Calculated properties

Compound, Space group, expt., Method, Compression modulus [GPa]
Os₂B₃, "P6̄m2, hexagonal", Os2B3 (P63/mmc): bulk modulus = 396 GPa (equation of state), r2SCAN meta-GGA, 355
copper(I) arsenide, "Cmcm, orthorhombic", -, r2SCAN meta-GGA, 110
Ir₄NdCsSi₄, "P4mm, tetragonal", -, r2SCAN meta-GGA, 63
Bi₄TiBa₄, "P4̄3n, cubic", -, r²SCAN+rVV10, 32
LiGaSn2O6, Pnn2, -, r²SCAN+rVV10, 169
Zn₂BaAs₂, "P3̄m1, trigonal", -, r2SCAN meta-GGA, 58
Ni₃S₈, "R3̄, rhombohedral", -, r2SCAN meta-GGA, 76
Si2Te3I2, P-4, -, r²SCAN+D4, 5